BLYP predicts that type-IX clathrate Ba₆Ge₂₅ has an average volume per atom of 28.6 Å^3/atom.
revPBE+D3 gives lacunar spinel GaNb₄S₈ an average volume per atom of 18.4 Å^3/atom. In the lab, it shows a volume of 19.14 Å³/atom (293 K, diffraction).
r²SCAN+D4 gives rocksalt SnTe [Fm3̄m, no. 225] an average volume per atom of 31.9 Å^3/atom. In experiments on it, the volume is 31.45 Å³/atom (diffraction).
vdW-DF2 predicts that A15 Nb₃Al has an average volume per atom of 18.5 Å^3/atom.
r²SCANh predicts that Rb2AgVS4 [Fddd] has an average volume per atom of 28.6 Å^3/atom. As measured, it has a volume of 28.16 Å³/atom (diffraction).
PBE0 predicts that filled skutterudite LaRu₄P₁₂ has an average volume per atom of 15.2 Å^3/atom.
RPBE predicts that RbClO₃ [R3m, no. 160] (remark: it relaxed far from the starting structure) has an average volume per atom of 23.5 Å^3/atom. When RbClO3 (R3m) is measured, the volume is 17.51 Å³/atom (diffraction).
rev-vdW-DF2 predicts that YAG (Y₃Al₅O₁₂) has an average volume per atom of 10.9 Å^3/atom. Measurements on it find a volume of 10.83 Å³/atom (diffraction).